Simulation summary

When ScSbSe2Te (R3m) (+1.5% uniaxial strain along [1-100]) is calculated with MACE-MPA-0+D3(BJ) (machine-learned potential), the volume is 26 Å³ per atom.

When intermetallic NiAl<sub>5</sub> (P4/mmm, no. 123) is calculated with PBEsol, the volume is 15 Å³ per atom.

We ran MACE-MPA-0 (machine-learned potential) on CsZnAs<sub>3</sub>O<sub>6</sub> (R3, no. 146) and found that its energy of formation is -1.5 eV per atom.

When Ga<sub>3</sub>AlP<sub>3</sub>As (Cm, no. 8) (+3% biaxial strain in the (001) plane) is calculated with LDA, the calculated band gap is 1.0 eV.

We ran vdW-DF-cx on a two-dimensional (2D) nanosheet of GeS<sub>2</sub> (+3% uniaxial strain in its plane, at right angles to a shortest lattice vector) and found that its energy relative to the unstrained cell is 8.160 meV/atom and its uniaxial stress, positive in tension is 2.051 N/m.

When In3GaSe4 (P3m1) is calculated with PBE+D3(BJ), the lattice constant a is 3.954 Å, the lattice constant c is 16.55 Å, the density is 5.409 g/cm³, the mean distance to the nearest neighbour is 2.612 Å, the shortest distance from Ga to its first shell of neighbours is 2.538 Å and the longest distance from Ga to its first shell of neighbours is 2.619 Å.

When Li<sub>3</sub>Ni<sub>3</sub>AgO<sub>8</sub> (lithium nickel silver oxide) (R-3m, no. 166) is calculated with PBEsol, the net moment is 0.2 μB per atom.

We ran PBE on Bi<sub>4</sub>AsO<sub>4</sub>Br (C2/m, no. 12) and found that its volume is 20 Å³ per atom.

When GaAs (F-43m) is measured, the volume is 22.59 Å³/atom (diffraction). We ran r2SCAN+D3(BJ) on cubic GaAs and found that its volume is 23 Å³ per atom.

In experiments on unstrained CdTiO3 (R-3), the volume is 11.85 Å³/atom (diffraction). When rhombohedral CdTiO<sub>3</sub> (+1% biaxial strain in the (0001) plane) is calculated with PBEsol, the volume is 12 Å³ per atom.

We ran PBE on B<sub>2</sub>NAs (P3m1, no. 156) and found that its calculated band gap is 0.0 eV.

When Si<sub>2</sub>GeSn (Cm, no. 8) is calculated with PBEsol, the density of states within about 0.4 eV of the Fermi level is 0.096 states/eV per atom.